DFT results

When PbSi2C3 [Imm2] (+2.4% uniaxial strain along [010]) is calculated with PET-MAD-S 1.6+D3(BJ) (machine-learned potential) (remark: without LO-TO splitting), the top zone-centre optical mode is 816 cm-1.
When As1 In2 P1 [P-4m2] is calculated with GGA-PBEsol (remark: without LO-TO splitting), the top zone-centre optical mode is 295 cm-1.
We ran SevenNet-0 (machine-learned potential) on Ca2ZnF6 [Immm] (remark: without LO-TO splitting) and found that its top zone-centre optical mode is 388 cm-1.
When Ir2 Ni1 Pt1 Si4 [Pm] is calculated with SevenNet-0 (machine-learned potential) (remark: without LO-TO splitting), the top zone-centre optical mode is 343 cm-1.
When Ba1 F1 I1 [F-43m] (at 4 GPa) is calculated with GGA-PBE (remark: without LO-TO splitting), the top zone-centre optical mode is 144 cm-1.
When Cd1 Li1 P1 [F-43m] (at the lattice parameters of LiZnP) is calculated with GGA-PBEsol (remark: without LO-TO splitting), the top zone-centre optical mode is 404 cm-1.
When Al2NP [R3m] (+0.75% biaxial strain in the (0001) plane) is calculated with revPBE (remark: without LO-TO splitting), the top zone-centre optical mode is 623 cm-1.
We ran GFN1-xTB (tight binding) on N5 V4 Zr1 [I4/mmm] (remark: without LO-TO splitting) and found that its top zone-centre optical mode is 550 cm-1.
When Hg1 S6 Zn5 [P3m1] is calculated with Stillinger-Weber (force field) (remark: without LO-TO splitting), the top zone-centre optical mode is 465 cm-1.
We ran MACE-MPA-0+D3(BJ) (machine-learned potential) on Cu2InAlO4 [P-3m1] (+1.2% uniaxial strain along [1-100]) (remark: without LO-TO splitting) and found that its top zone-centre optical mode is 731 cm-1.
When Hf1 S8 Zr3 [Cmmm] is calculated with SevenNet-l3i5 (machine-learned potential) (remark: doubtful: it relaxed to a cell whose proportions differ from the given one's by over 8%; without LO-TO splitting), the top zone-centre optical mode is 355 cm-1.
We ran GFN1-xTB (tight binding) on bct C [I4/mmm] (remark: without LO-TO splitting) and found that its top zone-centre optical mode is 1353 cm-1. Experimentally, C (diamond, Fd-3m) has a highest zone-centre phonon of 1332 cm⁻¹ (single crystal, T2g, Raman).
We ran PET-OMat-S (machine-learned potential) on BiSb [R3m] (+1.5% biaxial strain in the (11-20) plane) (remark: without LO-TO splitting) and found that its top zone-centre optical mode is 124 cm-1.
When hexagonal-diamond germanium (-2.4% isotropic strain within the (0001) plane) is calculated with DFT-LDA (remark: without LO-TO splitting), the top zone-centre optical mode is 307 cm-1. In experiments on unstrained Ge (4-layer polytype, P63/mmc), the highest zone-centre phonon is 299 cm⁻¹ (powder, Raman).
When PbSn4S5 [I4/mmm] is calculated with GGA-PBE (remark: without LO-TO splitting), the top zone-centre optical mode is 212 cm-1.
We ran Stillinger-Weber (force field) on Cd1 Hg4 S4 Te1 [R3m] (remark: without LO-TO splitting) and found that its top zone-centre optical mode is 361 cm-1.
When Cs1 I6 Pb2 Rb1 [P4/mmm] is calculated with PET-OMAD-S (machine-learned potential) (remark: without LO-TO splitting), the top zone-centre optical mode is 118 cm-1.
When orthorhombic zinc silicon nitride (uniaxially strained by -0.75% along [100]) is calculated with GGA-PBEsol (remark: without LO-TO splitting), the top zone-centre optical mode is 926 cm-1.
We ran GGA-PBEsol on NbP [I41md] (+0.8% biaxial strain in the (001) plane) (remark: without LO-TO splitting) and found that its top zone-centre optical mode is 388 cm-1. In the lab, unstrained NbP (non-centrosymmetric body-centred tetragonal (NbAs type), I41md) shows a highest zone-centre phonon of 389.2 cm⁻¹ (single crystal, 300 K, polarized micro-Raman).
When Pb9 Si3 Sn4 [P3m1] is calculated with MACE-MPA-0 (machine-learned potential) (remark: without LO-TO splitting), the top zone-centre optical mode is 265 cm-1.
We ran r²SCAN+rVV10 on C1 O4 Si1 [Cmmm] (remark: without LO-TO splitting) and found that its top zone-centre optical mode is 1019 cm-1.
We ran GGA-PBE on CdZn2S3 [P3m1] (-2.4% biaxial strain in the (0001) plane) (remark: without LO-TO splitting) and found that its top zone-centre optical mode is 333 cm-1.
We ran PET-MAD-S 1.6 (machine-learned potential) on Al1 As3 Ga1 In1 [P3m1] (remark: without LO-TO splitting) and found that its top zone-centre optical mode is 364 cm-1.
We ran GGA-PBE on Ba1 Cd3 S4 [Pm-3m] (remark: without LO-TO splitting) and found that its top zone-centre optical mode is 320 cm-1.
We ran r²SCAN on Au3CuSn4 [P-3m1] (remark: without LO-TO splitting) and found that its top zone-centre optical mode is 209 cm-1.
When Se2 Sn1 Zn1 [Pm] is calculated with BLYP (remark: without LO-TO splitting), the top zone-centre optical mode is 180 cm-1.
When Hf1 P1 Rh1 Si1 [P4/nmm] is calculated with PET-OMAD-S (machine-learned potential) (remark: without LO-TO splitting), the top zone-centre optical mode is 337 cm-1.
When Ba2ZrSnO6 [Fm-3m] is calculated with GGA-PBEsol (remark: without LO-TO splitting), the top zone-centre optical mode is 771 cm-1.
When a sheet of SnS2 is calculated with PET-OMat-S (machine-learned potential) (remark: without LO-TO splitting), the top zone-centre optical mode is 348 cm-1.
When CsNbSe3 [Pm-3m] is calculated with SevenNet-0 (machine-learned potential) (remark: without LO-TO splitting), the top zone-centre optical mode is 115 cm-1.
We ran GGA-PBEsol on Al2 In1 O6 Sc1 [P-3m1] (remark: without LO-TO splitting) and found that its top zone-centre optical mode is 774 cm-1.
When TiC3O8 [C2/m] is calculated with MACE-MPA-0 (machine-learned potential) (remark: without LO-TO splitting), the top zone-centre optical mode is 1071 cm-1.